Calculated properties

## trigonal scandium(III) selenide (P-3m1, no. 164)
RPA@r2SCAN results
E_f: -1.85 eV per atom

## orthorhombic Ba4SbCl5 (Immm, no. 71)
DFT-r2SCAN results
static dielectric constant ε_0: 8.9

## wurtzite zinc telluride, +1.5% uniaxial deformation along [0001]
DFT (LDA) results
V/N: 26.9 Å³ per atom
measured: unstrained ZnTe (P63mc): volume = 27.59 Å³/atom (diffraction)

## tetragonal PdTa (P4/nmm, no. 129), (001) plane strained biaxially by +3%
EAM (force field) results
V/N: 17.3 Å³ per atom

## YInSbAsO8 (I-4m2)
DFT-r2SCAN results
calculated band gap: 2.41 eV

## hexagonal Ga2Ni4LaY (P-6m2, no. 187)
PBEsol+DMFT results
largest persistent d-electron local moment in the paramagnet: 0.059 μ_B
maximum equal-time d-shell moment: 0.996 μ_B
quasiparticle mass enhancement factor m*/m_b: 1.192

## monoclinic K3Cs5S2Se2 (Cm, no. 8)
AM05 results
remark: doubtful
hole effective mass (harmonic mean over directions): 2.643 m₀

## tetragonal ordered InAs0.4Sb0.6 (I-4m2, no. 119)
DFT-PBEsol results
lowest zone-center optical phonon frequency (negative if imaginary): 33.02 cm-1
average lattice thermal conductivity at 300 K: 8.200 W/m·K
phonon thermal conductivity κ_ph in the plane normal to c at 300 K: 9.152 W/m·K
average lattice thermal conductivity of the isotopically pure crystal at 300 K: 8.225 W/m·K

## monoclinic BiSc3As4O16 (P2, no. 3)
HISS results
calculated band gap: 5.78 eV

## monoclinic PbCaTeBr2 (P2/m, no. 10)
DFT-r2SCAN results
calculated band gap: 2.34 eV

## LaYCu2Ga2 (P-3m1)
optB86b-vdW results
calculated band gap: 0.00 eV

## Al6N5As (P31m)
DFT-r2SCAN results
lowest zone-center optical phonon frequency (negative if imaginary): 182.0 cm-1
average lattice thermal conductivity at 300 K: 51.18 W/m·K
phonon thermal conductivity κ_ph in the plane normal to c at 300 K: 49.34 W/m·K
c-axis component of the lattice thermal conductivity tensor at 300 K: 54.86 W/m·K
average lattice thermal conductivity of the isotopically pure crystal at 300 K: 51.20 W/m·K

## Hf5S3Se5Te2 (P3m1), +4.5% biaxial strain in the (0001) plane
HSE06+D3(BJ) results
calculated band gap: 0.62 eV

## monoclinic GaCuSeS (Cc, no. 9)
PET-OMAD-S (machine-learned potential) results
bulk modulus K: 74 GPa

## monoclinic zirconium diselenide (P21/m, no. 11), fixed ZrS2 cell
MS0 results
calculated smallest direct gap: 0.859 eV
measured: unstrained ZrSe2 (P-3m1): smallest direct gap = 1.61 eV

## monoclinic SnNiCo3Y (P2/m, no. 10)
PET-OMat-S (machine-learned potential) results
bulk modulus K: 113 GPa